Computed values

## Bi4Sb2S2Te7 [P1, no. 1]
rVV10 results
a-axis lattice constant: 4.357 Å
b-axis lattice constant: 11.33 Å
c-axis lattice parameter: 11.57 Å

## LaNi2Si2 (lanthanum nickel silicide) [P4/nmm, no. 129], neutral lanthanum vacancy (V_La), 30-atom supercell, referenced to the pure elements
DFT-LDA results
remark: doubtful: it includes the strain energy of another functional's geometry
energy of formation: 5.06 eV

## Au-Ag-Cu-In compound AuAgCuIn3 [C2/m, no. 12]
vdW-DF-cx results
electronic DOS in a window of about ±0.4 eV centered on the Fermi energy: 0.325 states/eV per atom

## aluminum antimonide (AlSb) [F-43m, no. 216], tungsten on the aluminum site (W_Al), 1 out of 27
r2SCAN+D3(BJ) results
total magnetic moment per cell: 1 Bohr magnetons
highest spin magnetic moment among all atomic sites: 0.784 Bohr magnetons

## Zr2NiP2 (zirconium nickel phosphide) [P6_3/mmc, no. 194]
DFT-LDA results
electronic DOS in a window of about ±0.2 eV centered on the Fermi energy: 0.189 states/eV per atom

## Zr-Co-In compound Zr6CoIn2 [P-62m, no. 189]
DFT (PBEsol) results
heat of formation: -0.30 eV per atom

## Ba-Ag compound Ba5Ag [P4/mmm, no. 123]
BEEF-vdW results
electronic DOS in a window of about ±0.2 eV centered on the Fermi energy: 1.450 states/eV per atom

## orthorhombic yttrium indium oxide, gallium on the indium site (Ga_In), 1 out of 8
SG4 results
calculated widest band gap in the vicinity of the Fermi level: 2.822 eV
calculated energy gap between occupied and unoccupied states: 2.822 eV
expt.: undoped YInO3 (P63cm): band gap = 3.8 eV (powder, diffuse reflectance edge)

## Pd3Te4 (palladium telluride) [C2/m, no. 12], neutral palladium vacancy (V_Pd) (8-fold site), supercell of 28 atoms, under palladium-rich conditions
r2SCAN meta-GGA results
energy of formation: 0.60 eV

## La2PAs(110) [P4/mmm, no. 123], t_film = 12.1 Å
DFT (PBEsol) results
calculated electronic band gap: 0.00 eV

## La2Y4Sn3N2 [I-4m2]
MS-B86bl results
electronic DOS in a window of about ±0.4 eV centered on the Fermi energy: 0.208 states/eV per atom

## Ni2Ge [P63/mmc]
rVV10 results
electronic DOS in a window of about ±0.4 eV centered on the Fermi energy: 0.628 states/eV per atom

## TiVGe (titanium vanadium germanide) [P4/nmm, no. 129], (001)-oriented surface, t_film = 14.0 Å
PET-OMat-S (machine-learned potential) results
surface energy per unit area: 1.69 J/m^2

## BeHgZn2Te4 (beryllium mercury zinc telluride) [I-4, no. 82], neutral interstitial copper (Cu_i), cell size N_atoms = 32
PBEsol+D3 results
calculated widest band gap in the vicinity of the Fermi level: 0.802 eV
calculated energy gap between occupied and unoccupied states: 0.000 eV

## Pd4Ni4Sn3Ge (palladium nickel tin germanide) [Cm, no. 8]
DFT (PBEsol) results
bulk modulus K: 154 GPa

## V-Pd compound V2Pd [Fd-3m, no. 227], neutral palladium vacancy (Vac_Pd), cell size N_atoms = 24
HSE06 hybrid DFT results
electronic DOS in a window of about ±0.4 eV centered on the Fermi energy: 0.690 states/eV per atom

## Ga-Sn-Bi compound Ga2SnBi2 [I4/mmm, no. 139]
r2SCAN meta-GGA results
cell volume per atom: 26.2 Å³ per atom

## Sc-Co-Ag compound Sc3CoAg2 [Cmmm, no. 65], (010)-oriented surface, t_film = 6.8 Å
HSE06 hybrid DFT results
electron work function: 3.33 eV

## Sc3AlO6 [C2/m], neutral O vacancy (3-fold site), 40-atom cell
HISS results
calculated widest band gap in the vicinity of the Fermi level: 4.069 eV
calculated energy gap between occupied and unoccupied states: 1.829 eV

## Ta2Pd [Fmmm], (010) surface, 12.8 Å film
HSE12 results
remark: doubtful: it includes the strain energy of another functional's geometry
surface energy per unit area: 2.53 J/m^2

## Mn2SnS4 [Cmmm], Br substituting for S (5-fold site), 1 in 16
N12-SX results
calculated widest band gap in the vicinity of the Fermi level: 0.910 eV
calculated energy gap between occupied and unoccupied states: 0.000 eV

## Ni-Sn compound Ni3Sn [Pmmn, no. 59], (001)-oriented surface, t_film = 4.5 Å
DFT (PBEsol) results
electronic DOS in a window of about ±0.2 eV centered on the Fermi energy: 1.386 states/eV per atom

## ZnAs2 [P21/c], Mn substituting for Zn (site 1 of 2), 1 in 8
HSE06 hybrid DFT results
remark: doubtful: it includes the strain energy of another functional's geometry
ΔE_sub: 0.15 eV

## Ca3Al3Si2SbO14 [P321], N substituting for O (next to 1 Al and 1 Si), 1 in 42
r2SCAN meta-GGA results
remark: doubtful: the cell isn't fully relaxed
total magnetic moment per cell: 1 Bohr magnetons
highest spin magnetic moment among all atomic sites: 0.589 Bohr magnetons